Calculated properties

According to RPBE, anti-ReO3 Cu3N (remark: the highest polar mode's) has a zone-center TO phonon frequency of 596 1/cm. At the r2SCAN+rVV10 with independent particles and HSE06's gap, at 589 nm level, NaCl-type SrSe (structure relaxed with r2SCAN+rVV10) shows an index of refraction (n) of 2.27 and a birefringence of 0.000. When it is measured, the refractive index is 2.22 (at 589 nm). At the HSEsol level, cubic CsSnCl3 (Pm-3m) shows an atomic volume of 34 Å³ per atom. In experiments on it, the volume is 33.35 Å³/atom (diffraction). At the PBE0 level, Cu2ZnSnS4 (I-4, #82) (geometry optimized with r2SCAN) shows a calculated electronic band gap of 2.0 eV. According to PBE, GdRh2 (Fd-3m, #227) has an atomic volume of 18 Å³ per atom. At the r2SCAN+U level, paramelaconite (Cu4O3) shows a μ_spin(Cu) of 0.64 Bohr magnetons. Experimentally, it has an ordered moment of 0.46 μB (single crystal, for Cu, single-crystal neutron diffraction). According to MS2, CaMg2Bi2 (P-3m1, #164) has a formation enthalpy of -0.5 eV/atom. According to HSE06+D3, orthorhombic CaGeO3 perovskite has a shear modulus (isotropic average) of 123 GPa, an E_iso of 310 GPa, a Poisson's ratio of a randomly oriented polycrystal of 0.257, an elastic stiffness constant C11 of 364 GPa, an elastic stiffness constant C12 of 136 GPa and an elastic stiffness constant C13 of 123 GPa. Experimentally, it has a shear modulus of 109 GPa (perovskite, isotropic aggregate value). According to PBEsol, CePt (Cmcm, #63) has a cell parameter a of 3.796 Å, a b-axis lattice constant of 10.933 Å and a c-axis lattice parameter of 4.339 Å. In the lab, it shows a = 3.884, b = 10.845, c = 4.516 Å (diffraction, on the paper's own axes). According to rev-vdW-DF2, demicheleite-(Cl) (BiSCl) has a cell parameter a of 7.812 Å, a b-axis lattice constant of 4.001 Å and a c-axis lattice parameter of 9.918 Å. As measured, it has a = 7.751, b = 3.995, c = 9.992 Å (diffraction, on the paper's own axes). According to PBEsol-1/2, PbVO3Cl (Pnma) (on the r2SCAN+rVV10 structure) has a calculated electronic band gap of 3.1 eV. Experimentally, it has a band gap of 2.25 eV (powder, diffuse reflectance). According to HSE06, orthorhombic LiBH4 has a cell parameter a of 7.415 Å, a b-axis lattice constant of 4.372 Å and a c-axis lattice parameter of 6.469 Å. At the G0W0 from PBE level, anosovite-type Ta3N5 (geometry optimized with r2SCAN) shows a calculated electronic band gap of 2.0 eV. According to MS2, DyNiSb (F-43m, #216) has a cell parameter a of 6.256 Å. When it is measured, a = 6.308 Å (diffraction). At the PBE0 level, pyrochlore Y2Ti2O7 (Fd-3m, #227) (remark: without LO-TO splitting) shows a highest optical phonon frequency at Γ of 803 1/cm. According to revTPSS, alpha-NbO2 has a longitudinal sound speed c_l of 7.55 km s⁻¹, a S-wave velocity V_S of 3.74 km s⁻¹ and a Debye temperature of 545 K. Measurements on NbO2 (I41/a) find a longitudinal speed of sound of 7.877 km/s (tetragonal, 298 K, Hill average from single-crystal constants, ultrasonic pulse), a transverse speed of sound of 4.069 km/s (tetragonal, 298 K, Hill average from single-crystal constants, ultrasonic pulse) and a Debye temperature of 596 K (low-temperature phase (distorted rutile), from elastic constants). According to HSEsol, CsBiGeS4 (P21/c, #14) has a calculated smallest direct gap of 2.84 eV. At the vdW-DF2 level, CeRu4P12 (Im-3) shows an atomic volume of 17 Å³ per atom. According to RPBE, NaFeO2 (Pna21) has a μ_spin(Fe) of 3.31 Bohr magnetons. Experimentally, it has an ordered moment of 4.2 μB (β, for Fe, 290 K). At the optB88-vdW level, CdI2-type ZrSe2 shows a cell parameter a of 3.793 Å and a c-axis lattice parameter of 6.204 Å. When it is measured, a = 3.79, c = 6.18 Å (CdI2 type). According to revPBE, CsYZnSe3 (Cmcm) has a formation enthalpy of -1.4 eV/atom. At the r2SCAN+D3 level, strontium hexaferrite (SrFe12O19) (remark: D3 may have made this false) shows a μ_spin(Fe) of 3.82 Bohr magnetons and a μ_spin(O) of 0.42 Bohr magnetons. At the HSEsol level, B2 MgAg (Pm-3m) shows an atomic volume of 18 Å³ per atom. Experiment gives it a volume of 18.00 Å³/atom (diffraction). According to rev-vdW-DF2, AlB2-type MnB2 (remark: in its own antiferromagnetic order) has a magnetic moment of 0.0 μB/atom. When it is measured, the saturation moment per atom is 0.0833 μB (AlB2 type, bulk magnetic measurements).